Sr3Nb2MoO9 (P-3m1); r2SCAN+U; plasma frequency ω_p: 2.43 eV; √⟨v_F²⟩: 4.51 ×10⁵ m/s; ρ_0λ product: 39.8 ×10⁻¹⁶ Ω m²; minimum plasma frequency: 2.09 eV; maximum plasma energy ħω_p: 2.58 eV; electrical resistivity times electron mean free path (ρ·λ) for transport along the best axis: 36.4 ×10⁻¹⁶ Ω m²
C2H2BF3IN (P21/c); r2SCAN+rVV10; electron effective mass for density of states calculations: 6.8 m0; effective density of states in the conduction band at 300 K: 4.4e+20 per cm³; ΔE to next CB: 0.00 eV; hole effective mass m_h*: 4.1 m0; effective hole mass for density of states calculations: 5.7 m0; N_V (300 K): 3.4e+20 per cm³
NiPtCu (P4/nmm); r2SCAN; bulk modulus B: 210 GPa
Ca4IrGa12 (Im-3m); r2SCAN; imaginary part of the interband dielectric function at 0.5 eV: 93; imaginary part of the interband dielectric function at 0.75 eV: 70; imaginary part of the interband dielectric function at 1 eV: 66; imaginary part of the interband dielectric function at 1.25 eV: 45; imaginary part of the interband dielectric function at 1.5 eV: 28; imaginary part of the interband dielectric function at 2 eV: 18
C8H20NiO4P2S4 (P21/c); r2SCAN+rVV10; P 3p orbital occupancy per atom: 1.3; phosphorus 3p band centre (filled states only, valence band top at zero): -6.45 eV; O 2p orbital occupancy per atom: 4.4; oxygen 2p band centre (filled states only, valence band top at zero): -5.68 eV; S 3p orbital occupancy per atom: 4.5; sulfur 3p band centre (filled states only, valence band top at zero): -3.17 eV
PbMgNpO6 (P-31c); r2SCAN; electron effective mass in the ab plane: 3.5 m0; m_e* along c: 1.8 m0
C24H24F6PS16 (P-1); r2SCAN+rVV10; ⟨V_Bader⟩(C): 9.3 Å3; ⟨V_Bader⟩(H): 6.1 Å3; ⟨V_Bader⟩(P): 2.2 Å3; ⟨V_Bader⟩(S): 23.6 Å3; ⟨V_Bader⟩(F): 15.3 Å3
Ca2Rh2Ge (Fdd2); r2SCAN; shortest Rh–Ge bond length: 2.40 angstrom; shortest Ca–Rh bond length: 2.98 angstrom
Np2S3 (Pnma); r2SCAN; DOS(E_F) (with SOC): 0.19 per eV per atom
Y2TaC2 (C2/c); r2SCAN; Y 4d orbital occupancy per atom: 2.0; Ta 5d orbital occupancy per atom: 3.6; C 2p orbital occupancy per atom: 3.3; DOS-weighted average of E − E_F over occupied C 2p states: -2.91 eV
C8H7N5O2 (P-1); r2SCAN+rVV10; electron effective mass for density of states calculations: 8.0 m0; effective density of states in the conduction band at 300 K: 5.6e+20 per cm³; ΔE to next CB: 0.14 eV; hole effective mass m_h*: 9.5 m0; effective hole mass for density of states calculations: 10 m0; N_V (300 K): 8e+20 per cm³
GeO2 (Cc); r2SCAN; mean atomic volume: 16 A^3/atom [experiment: GeO2 (P42/mnm): volume = 9.23 Å³/atom (diffraction)]
Ti5TaIr2 (P-4m2); r2SCAN (remark: metallic, and in good metals electrons carry most of the heat); bulk/shear modulus ratio: 3.46; longitudinal sound velocity: 5.00 km s⁻¹; transverse sound velocity: 2.28 km s⁻¹; average sound velocity: 2.57 km s⁻¹; Debye temperature: 305 K; amorphous limit of the lattice thermal conductivity: 0.84 W/(m·K)
PuOs4P12 (Im-3); r2SCAN; J_s: 0.19 T; DOS spin polarization at E_F: 64 %
La2Si2O7 (C2/m); r2SCAN shifted to the HSE06 gap; long-wavelength refractive index: 1.74; high-frequency dielectric constant ε_∞: 3.03; refractive index at 589 nm: 1.76; long-wavelength refractive-index anisotropy: 0.062; birefringence Δn at 589 nm: 0.065; Abbe number (ν_d): 56 [experiment: La2Si2O7 (phase not stated): refractive index = 1.752 (at 589 nm, least principal value)]
Cs7TaO6 (Ibam); r2SCAN+rVV10; Cs 5p orbital occupancy per atom: 5.9; cesium 5p band centre (filled states only, valence band top at zero): -8.67 eV; Ta 5d orbital occupancy per atom: 2.6; tantalum 5d band centre (filled states only, valence band top at zero): -4.31 eV; O 2p orbital occupancy per atom: 5.2; oxygen 2p band centre (filled states only, valence band top at zero): -2.33 eV